Be1 Te4 Zn3 (I-42m, tetragonal), ε<sub>biax</sub> = +2% in the (001) plane
functional: r²SCAN
mean atomic volume: 27.5 Å^3/atom

Mg2ScTaO6 (R3), +0.75% biaxial strain in the (0001) plane
functional: r²SCAN
lattice constant a: 5.240 Å
length of lattice vector c: 13.98 Å
ρ<sub>calc</sub>: 5.554 g/cm^3
average nearest-neighbor distance ⟨d<sub>NN</sub>⟩: 2.001 Å
shortest center-to-vertex distance in the Ta coordination polyhedron: 1.939 Å
longest Ta bond length in the first coordination shell: 2.067 Å

Cu2GeSTe2 (Imm2), +1.5% uniaxial strain along [001]
functional: HSE06
N(E) within ~0.2 eV of E<sub>F</sub>: 0.124 states/eV per atom
total energy per atom referenced to zero strain: 0.658 meV per atom
σ<sub>uniaxial</sub> (tensile > 0): 0.609 GPa

Hf1 S2 Se4 Zr2 (P3m1, trigonal), ε<sub>biax</sub> = -1.5% in the (0001) plane
functional: HSE06+D3(BJ)
calculated lowest direct band-gap energy E<sub>dir</sub>: 1.550 eV
total energy per atom referenced to zero strain: 5.296 meV per atom
average in-plane stress (tensile positive): -2.540 GPa

Hf3 Te2 (I4/mmm, tetragonal)
functional: HSE06+D3(BJ)
remark: without LO-TO splitting
highest-frequency Γ mode without LO–TO splitting: 180 1/cm

CuSiO3 (Pmma)
functional: r²SCAN
remark: not the ground state
calculated band gap E<sub>g</sub>: 1.32 eV
experiment: CuSiO3 (dehydrated dioptase, R-3): band gap 3.52 eV (powder, 300 K, UV-VIS reflectance)

Hf2 Mn6 Ta3 Zr1 (Cmmm, orthorhombic)
functional: PET-OMat-S (machine-learned potential)
E<sub>form</sub>: -0.22 eV atom⁻¹

ordered Mg<sub>0.2</sub>Cd<sub>0.8</sub>S (R3m, rhombohedral)
functional: PBEsol
E<sub>form</sub>: -0.80 eV atom⁻¹

ScZnGaSi (Pmmm)
functional: PBEsol
Poisson's ratio (Hill): 0.275
longitudinal sound velocity v<sub>l</sub> (polycrystalline): 5.394 km/s
polycrystalline shear wave velocity: 3.004 km/s
θ<sub>D</sub> from elastic constants: 398.1 K

In1 P1 S2 Se2 (P1, triclinic)
functional: HSE06
calculated lowest direct band-gap energy E<sub>dir</sub>: 3.151 eV

C2 Mo1 N2 Nb3 (P3m1, trigonal)
functional: r²SCAN
phonon resistivity ρ<sub>ph</sub> perpendicular to c at T = 300 K: 19.52 μΩ-cm
c-axis ρ<sub>e</sub>-ph at 300 K: 259.7 μΩ-cm
electron-phonon coupling parameter: 0.265
electronic mean free path ℓ at 300 K: 7.741 nm

Ag1 Mg1 Sn1 (I4mm, tetragonal)
functional: PBEsol
lowest Γ-point phonon frequency excluding acoustic modes (imaginary reported as negative): 60.25 1/cm
phonon resistivity ρ<sub>ph</sub> perpendicular to c at T = 300 K: 11.13 μΩ-cm
c-axis ρ<sub>e</sub>-ph at 300 K: 13.09 μΩ-cm
electron-phonon coupling parameter: 0.700
electronic mean free path ℓ at 300 K: 8.308 nm

BiAlF6 (R-3), on the lattice of BiGaF6
functional: r²SCAN
average nearest-neighbor distance ⟨d<sub>NN</sub>⟩: 1.873 Å
average of the 6 shortest interatomic distances from the Al site: 1.814 Å

C1 Ge1 Sn2 (P6<sub>3</sub>mc, hexagonal)
functional: r²SCAN
remark: without LO-TO splitting
highest-frequency Γ mode without LO–TO splitting: 549 1/cm

B2 Ba1 O6 Sr1 Zn1 (Cm, monoclinic)
functional: r²SCAN
E<sub>form</sub>: -2.73 eV atom⁻¹

Cs2 I6 K1 Tl3 (Cm, monoclinic)
functional: SG4
E<sub>form</sub>: -1.09 eV atom⁻¹

Ba1 K2 Mo2 O8 (R-3m, rhombohedral), +2% strain along [1-100], no Poisson relaxation
functional: PBEsol
remark: without LO-TO splitting
highest-frequency Γ mode without LO–TO splitting: 905 1/cm

C1 Ge3 Si2 (Imm2, orthorhombic)
functional: optB88-vdW
remark: doubtful: it includes the strain energy of another functional's geometry
E<sub>form</sub>: 0.31 eV atom⁻¹

silicon monophosphide (SiP) (P-3m1, trigonal), +2% biaxial (0001) strain at constant perpendicular cell length
functional: r²SCAN+D3(BJ)
total energy per atom referenced to zero strain: 10.84 meV per atom
average in-plane stress (tensile positive): 4.133 GPa

TlSe-type In<sub>0.5</sub>Ga<sub>0.5</sub>Se (I4/mcm, tetragonal)
functional: PBEsol
N(E) within ~0.4 eV of E<sub>F</sub>: 0.130 states/eV per atom

CrMo3Ru2 (R-3m), -1.2% biaxial strain in the (11-20) plane
functional: MACE-MPA-0 (machine-learned potential)
mean atomic volume: 14.3 Å^3/atom

wolframite-type gallium orthotantalate, ε<sub>biax</sub> = +1.2% in the (001) plane
functional: r²SCAN
calculated band gap E<sub>g</sub>: 4.08 eV
experiment: unstrained GaTaO4 (P2/c): band gap 4.61 eV (powder, diffuse reflectance)

Cd2 Mg1 Te6 Zn3 (P3m1, trigonal)
functional: LDA
E<sub>form</sub>: -0.44 eV atom⁻¹

Au1 Pd1 (I4<sub>1</sub>/amd, tetragonal)
functional: PBEsol
mean atomic volume: 15.7 Å^3/atom